Simulation summary

1. CaFe₂O₆Pb (space group P4/mmm): GGA-PBE near-Fermi-level density of states (DOS, window half-width ≈ 0.2 eV) 0.213 states/eV per atom, electron spin polarization in an energy window around EF -23.35 %, maximum spin magnetic moment on a single atom 2.783 μB
2. α-Co, -1.5% biaxial strain in the (0001) plane: r²SCAN near-Fermi-level density of states (DOS, window half-width ≈ 0.2 eV) 0.776 states/eV per atom, mean carrier speed at the Fermi energy 3.668 10⁵ m/s, electron spin polarization in an energy window around EF -70.54 %, maximum spin magnetic moment on a single atom 1.930 μB [experimental value: unstrained Co (P63/mmc): ordered moment 1.71 μB (powder, for Co)]
3. fluorite-type Al2Cu (space group Fm-3m), -2% biaxial strain in the (001) plane: r2SCAN+D4 near-Fermi-level density of states (DOS, window half-width ≈ 0.2 eV) 0.265 states/eV per atom, mean carrier speed at the Fermi energy 11.63 10⁵ m/s, strain energy per atom 7.613 meV/atom, ⟨σ∥⟩ (tension positive) -4.202 GPa
4. tetragonal Pt₂Si, +3.6% biaxial strain in the (110) plane: r²SCAN near-Fermi-level density of states (DOS, window half-width ≈ 0.2 eV) 0.255 states/eV per atom, mean carrier speed at the Fermi energy 10.71 10⁵ m/s, strain energy per atom 52.89 meV/atom, ⟨σ∥⟩ (tension positive) 14.25 GPa
5. L12 Pt₃Sc (space group Pm3̄m): GGA-PBEsol near-Fermi-level density of states (DOS, window half-width ≈ 0.2 eV) 0.704 states/eV per atom, mean carrier speed at the Fermi energy 3.815 10⁵ m/s, Hill shear modulus 107.4 GPa, VRH-averaged elastic modulus E 278.8 GPa, C11 331.2 GPa, C12 178.7 GPa
6. HfLa₂MnO₆ (space group P4/mmm), at 6 GPa: PBE+U near-Fermi-level density of states (DOS, window half-width ≈ 0.2 eV) 0.304 states/eV per atom, electron spin polarization in an energy window around EF 19.39 %, maximum spin magnetic moment on a single atom 4.210 μB
7. AlCl₂Pd₃Zr₂ (space group I4̄m2), at 2 GPa: LDA near-Fermi-level density of states (DOS, window half-width ≈ 0.2 eV) 0.554 states/eV per atom
8. Ba₂NbO₆Zr (space group P4/mmm), -4.5% uniaxial strain along [001]: LDA near-Fermi-level density of states (DOS, window half-width ≈ 0.2 eV) 0.204 states/eV per atom
9. Gd₂N₃Ti (space group Immm): GGA-PBEsol near-Fermi-level density of states (DOS, window half-width ≈ 0.2 eV) 0.290 states/eV per atom, electron spin polarization in an energy window around EF -28.55 %, maximum spin magnetic moment on a single atom 6.755 μB
10. FeMgO₂ (space group R3̄m), +1.6% biaxial strain in the (0001) plane: r²SCAN near-Fermi-level density of states (DOS, window half-width ≈ 0.2 eV) 0.441 states/eV per atom, mean carrier speed at the Fermi energy 2.025 10⁵ m/s, electron spin polarization in an energy window around EF -100 %, maximum spin magnetic moment on a single atom 3.636 μB
11. GeMoSi₃V (space group Amm2): LDA near-Fermi-level density of states (DOS, window half-width ≈ 0.2 eV) 0.363 states/eV per atom
12. SrNiPt (space group Imma): GGA-PBE near-Fermi-level density of states (DOS, window half-width ≈ 0.2 eV) 0.791 states/eV per atom
13. BaIn₄Sn₃ (space group P4/mmm): SCAN near-Fermi-level density of states (DOS, window half-width ≈ 0.2 eV) 0.540 states/eV per atom
14. AlGePt₆ (space group P4/mmm), at 1.5 GPa: GGA-PBE near-Fermi-level density of states (DOS, window half-width ≈ 0.2 eV) 0.465 states/eV per atom
15. NbO₂, 2D sheet: GGA-PBE near-Fermi-level density of states (DOS, window half-width ≈ 0.2 eV) 0.743 states/eV per atom
16. AuPdIn (space group P63/mmc), on the lattice of AuCuIn: GGA-PBE near-Fermi-level density of states (DOS, window half-width ≈ 0.2 eV) 0.312 states/eV per atom
17. HfZrN2 (space group Pmmn), +1% biaxial strain in the (001) plane: r²SCAN (remark: doubtful) near-Fermi-level density of states (DOS, window half-width ≈ 0.2 eV) 0.266 states/eV per atom
18. CaCdPb (space group P6̄2m), -1% uniaxial strain along [1-100]: GGA-PBEsol near-Fermi-level density of states (DOS, window half-width ≈ 0.2 eV) 0.206 states/eV per atom, strain energy per atom 0.540 meV/atom, longitudinal stress in uniaxial tension (+) or compression (−) -0.556 GPa
19. hexagonal CW, +1.2% shear strain between [1-100] and [11-20]: SCAN near-Fermi-level density of states (DOS, window half-width ≈ 0.2 eV) 0.136 states/eV per atom, strain energy per atom 1.063 meV/atom, shearing stress (τ) 2.786 GPa
20. Ti2Ni2GeSi3 (space group Pm), +2% biaxial strain in the (001) plane: GGA-PBEsol near-Fermi-level density of states (DOS, window half-width ≈ 0.2 eV) 0.650 states/eV per atom
21. L12 AgPt₃: rVV10 near-Fermi-level density of states (DOS, window half-width ≈ 0.2 eV) 0.983 states/eV per atom
22. CoNiGeSi (space group Pm), +4.5% shear strain between [001] and [010]: GGA-PBEsol near-Fermi-level density of states (DOS, window half-width ≈ 0.2 eV) 0.381 states/eV per atom, strain energy per atom 8.099 meV/atom, shearing stress (τ) 4.698 GPa
23. rutile-type O₂W: r2SCAN+rVV10 near-Fermi-level density of states (DOS, window half-width ≈ 0.2 eV) 0.227 states/eV per atom
24. Hg₃Sb (space group Pm3̄m), on the lattice of In3Sb: LDA (remark: doubtful) near-Fermi-level density of states (DOS, window half-width ≈ 0.2 eV) 0.573 states/eV per atom, mean carrier speed at the Fermi energy 8.007 10⁵ m/s